First-principles data

With PBEsol, we obtain for Fe4 Mn1 Nb1 (space group P-6m2, No. 187) a formation energy of -0.05 eV per atom.
With PBEsol, we obtain for Te2Se7 (space group P1) a lattice constant a of 6.670 Å, a lattice constant b of 6.699 Å, a lattice constant c of 6.749 Å, a density of 5.818 g/cm³, a mean distance to the nearest neighbour of 2.511 Å and a shortest distance from Se to its first shell of neighbours of 2.465 Å.
With PBE, we obtain for a sheet of MoS2 (+2% uniaxial strain along a shortest lattice vector) (remark: without LO-TO splitting) a highest zone-center phonon frequency of 455 cm⁻¹.
With r2SCAN, we obtain for Al1 F5 Ni1 (space group C2/m, No. 12) (biaxial ε∥ = -1.6%, (001) plane) a calculated band gap of 2.94 eV.
Calculations on Au1 Pd1 Sn2 (space group P-3m1, No. 164) (uniaxial [0001] strain of +2%) with LDA yield a density of states within about 0.2 eV of the Fermi level of 0.332 states/eV per atom and a mean Fermi velocity of 9.857 10⁵ m/s.
Calculations on zinc-blende HgSe (space group F-43m) (-2.4% biaxial strain in the (111) plane) with LDA yield a lowest optical phonon at the zone centre (negative if imaginary) of 142.4 cm⁻¹.
Calculations on Bi1 La1 Mg1 Sb1 (space group P4/nmm, No. 129) with MACE-MPA-0 (machine-learned potential) yield a shear modulus (Hill average) of 25.69 GPa, a Young's modulus (Hill average) of 65.10 GPa, an elastic constant C11 of 82.83 GPa, an elastic constant C12 of 42.09 GPa, an elastic constant C13 of 25.55 GPa and an elastic constant C33 of 71.84 GPa.
Calculations on Se4 Sn1 Ta1 (space group P-3m1, No. 164) with optB88-vdW yield a volume of 25.1 Å³ per atom.
Calculations on a two-dimensional structure of Sb2 Sn1 Te4 (biaxially strained in plane by +1.6%) with PBE (remark: without LO-TO splitting) yield a highest zone-center phonon frequency of 156 cm⁻¹.
Calculations on Mo1 Si6 W2 (space group C2/m, No. 12) with LDA+SOC (remark: doubtful: it includes the strain energy of another functional's geometry) yield a formation energy of -0.47 eV per atom.
In the lab, LiNbO3 (R3c) shows a volume of 10.62 Å³/atom (293 K, diffraction). Calculations on cubic perovskite LN with PET-OMat-S (machine-learned potential) yield a volume of 12.7 Å³ per atom.
Measurements on As3 H2 Na1 O9 (P-1) find a volume of 11.56 Å³/atom (diffraction). Calculations on As3 H2 Na1 O9 (space group P-1, No. 2) with SevenNet-l3i5 (machine-learned potential) yield a volume of 12.4 Å³ per atom.
With HSE06, we obtain for ordered Sn0.25Si0.75O2 (space group C2/m, No. 12) (P = 6 GPa) a calculated smallest direct gap of 5.607 eV.
With PBE+D3(BJ), we obtain for trigonal tellurium ((0001) biaxial strain, ε∥ = +2%, ε⊥ = 0) a lowest optical phonon at the zone centre (negative if imaginary) of 81.29 cm⁻¹.
Calculations on B2 MgAg (space group Pm-3m) with PW91 yield a density of states within about 0.2 eV of the Fermi level of 0.285 states/eV per atom and a mean Fermi velocity of 12.80 10⁵ m/s.
With r2SCAN, we obtain for ordered W0.5Mo0.5O3 (space group Imma, No. 74) (uniaxial [010] strain of +0.5%) a calculated smallest direct gap of 0.481 eV.